Calculated properties

HSE gives LiCd2GaS4 in I-42m (+1.5% biaxial strain in the (001) plane) a lowest q = 0 optical phonon frequency ν_opt (minus sign if imaginary) of 68.74 cm⁻¹.

r2SCAN+D3(BJ) gives HfSSe in P3m1, #156 ((0001) in-plane biaxial strain of -1.5%) a volume per atom of 23.1 Å³ per atom.

TM predicts that GeMg3Te4 in I-42m, #121 has an electron effective mass of 0.47 mₑ.

rev-vdW-DF2 gives Na2In2S3Se in C2 (on the lattice of Ag2In2S3Se) a theoretical band-gap energy of 2.02 eV. As measured, unstrained NaInS1.5Se0.5 (alloy, R-3m) has a band gap of 2.89 eV (optical reflectance).